At the r2SCAN level, corundum-type Ta2Mg4O9 (+1.2% biaxial strain in the (11-20) plane) shows a strain along the (11-20) plane normal of -0.838 %. According to HSEsol, rhombohedral ScLaO3 (R-3c) has a calculated energy band gap of 5.8 eV. Experimentally, ScLaO3 (Pnma) has a band gap of 6.0 eV (onset of optical conductivity). At the LDA level, hexagonal ReMoSe4 (P-6m2) (at 6 GPa) shows an electronic DOS in a window of about ±0.2 eV centered on the Fermi energy of 0.489 states/eV per atom. At the PBE+U level, monoclinic V2NiAg2F14 (C2/m) shows a net magnetic moment μ of 0.2 μB per atom. According to PBEsol, ZnFeGa4O8 (F-43m) (at 9 GPa) (remark: doubtful) has an electronic DOS in a window of about ±0.4 eV centered on the Fermi energy of 0.205 states/eV per atom and a near-EF spin polarization of -95.26 %. According to LDA, PdCoSi (P-62m) has a ΔHf of -0.6 eV atom⁻¹. According to PBEsol, wurtzite GaP (+4.5% biaxial strain in the (11-20) plane, other dimensions held) has a strain energy Es of 47.09 meV/atom and an average in-plane stress (tensile positive) of 7.752 GPa. At the PBE level, WTaCSi (R3m) shows an electronic DOS in a window of about ±0.2 eV centered on the Fermi energy of 0.727 states/eV per atom and a mean magnitude of the group velocity on the Fermi surface of 4.165 10⁵ m/s. According to SevenNet-0 (machine-learned potential), cubic perovskite TiBaO3 (-1.5% biaxial strain in the (110) plane) has a strain energy Es of 6.284 meV/atom and an average in-plane stress (tensile positive) of -5.236 GPa. According to PBE, KBiHf2O6 (Amm2) has a cell volume per atom of 14 A^3/atom. At the GFN1-xTB (tight binding) level, h-BN (P63/mmc) (+1.5% uniaxial strain along [1-100], other dimensions held) shows a calculated direct band gap of 3.287 eV. Experimentally, BN (hexagonal layered, P63/mmc) has a smallest direct gap of 6.36 eV (film, 300 K, photocurrent excitation spectroscopy). At the PBEsol level, cubic GaRhLi2 (F-43m) (-1.5% biaxial strain in the (001) plane) shows a ρ of 6.050 g/cc, a mean distance to the closest neighbouring atom of 2.553 angstrom, a min. Li–1NN distance of 2.553 angstrom, a longest Li bond length in the first coordination shell of 2.553 angstrom and a strain along the (001) plane normal of 2.013 %. At the r2SCAN level, tetragonal NbTaMgO6 (P-421m) (remark: without LO-TO splitting) shows a top zone-centre optical mode of 882 cm-1. According to r2SCAN, cubic TiZrSn2O6 (Fm-3m) has a calculated direct band gap of 2.139 eV. At the r2SCAN level, tetragonal HgCd4Se5 (I-4m2) (+3% biaxial strain in the (100) plane, other dimensions held) shows a mean distance to the closest neighbouring atom of 2.708 angstrom, a min. Cd–1NN distance of 2.702 angstrom and a longest Cd bond length in the first coordination shell of 2.722 angstrom. According to PBEsol, Ti2MoNiSi4 (Pm) (+2.25% shear strain between [010] and [001]) has a mean distance to the closest neighbouring atom of 2.360 angstrom, a min. Ti–1NN distance of 2.479 angstrom and a longest Ti bond length in the first coordination shell of 2.795 angstrom.